Simulation summary

At the PBE level, a Hf-for-Ta substitution (HfTa) in Ti-Ta-Co compound TiTaCo$_{6}$ (P4/mmm) (1 out of 4) shows a D(E) averaged from about 0.4 eV below to about 0.4 eV above E$_{F}$ of 1.190 states/eV per atom.
At the LDA level, a nanosheet of Br$_{4}$Cr$_{4}$OS$_{3}$ shows a calculated band gap of 0.2 eV.
At the MACE-MPA-0+D3(BJ) (machine-learned potential) level, a neutral Se vacancy (VSe) (site 1 of 3) in Al$_{2}$Se$_{3}$ (aluminum selenide) (Cc) (30-atom cell, Al-rich growth conditions) shows an E$_{form}$ of 1.1 eV.
According to PBEsol, a substitutional C dopant (CSi) (site 2 of 2) in Si-XII (3.12% C doping, -1% biaxial strain in the (0001) plane) has an a of 9.275 angstrom, a lattice constant c of 5.563 angstrom, a doped-site bond distance d$_{avg}$, averaged over the 4 nearest neighbours of 1.986 angstrom and a ΔV/V (per-atom volumes) of -1.404 %.
Measurements on KN3 (I4/mcm) find a volume of 16.62 Å³/atom (diffraction). At the PET-OMat-S (machine-learned potential) level, KN$_{3}$ (potassium nitride) (C2/m) shows a volume per atom of 21 Å³/atom.
According to PET-OMAD-S (machine-learned potential), ordered In$_{0.5}$Sc$_{0.5}$N (P3m1) has a ΔE$_{f}$ of -0.9 eV atom⁻¹.
According to r2SCAN+rVV10, a Pb-for-Bi substitution (PbBi) (site 2 of 2) in ordered BiOBr$_{0.5}$Cl$_{0.5}$ (Imma) (1 out of 8) has a net μ$_{spin}$ per cell of 1 Bohr magnetons and a maximum spin magnetic moment on a single atom of 0.184 Bohr magnetons.
At the PBE level, the (10$\bar{1}$0) facet of ZrTaB$_{2}$ (zirconium tantalum boride) (R$\bar{3}$m) (thickness t = 5.8 Å) shows a vacuum work function of 4.2 eV.
According to SevenNet-0 (machine-learned potential), ordered W$_{0.5}$Mo$_{0.5}$Te$_{2}$ (Pmn2$_{1}$) (remark: doubtful: it includes the strain energy of another functional's geometry) has a ΔE$_{f}$ of -0.2 eV atom⁻¹.
According to PET-OMAD-S+D3(BJ) (machine-learned potential), In2Al3PAs4 (Imm2) (remark: without LO-TO splitting) has a maximum zone-center phonon frequency (no LO-TO splitting) of 410 cm⁻¹.
At the SevenNet-l3i5+D3(BJ) (machine-learned potential) level, Hf$_{2}$SnS$_{6}$ (hafnium tin sulfide) (C2/m) (remark: without LO-TO splitting) shows a maximum zone-center phonon frequency (no LO-TO splitting) of 331 cm⁻¹.
According to r2SCAN, a (110) thin film of InP (indium phosphide) (thickness ≈ 8 Å, Sb substituted for the outermost P) has an E$_{vac}$ − E$_{VBM}$ of 4.6 eV.